DFT results

Within DFT-PBE, ZrVC2 (P4/mmm) (-1.5% biaxial strain in the (001) plane) is found to have a calculated band-gap energy of 0.00 eV.

Within DFT-PBE, trigonal Te (remark: without LO-TO splitting) is found to have a highest phonon wavenumber at q = 0 (without LO–TO splitting) of 138 cm⁻¹. Measurements on Te (P3121) find a highest zone-centre phonon of 142 cm⁻¹ (Raman).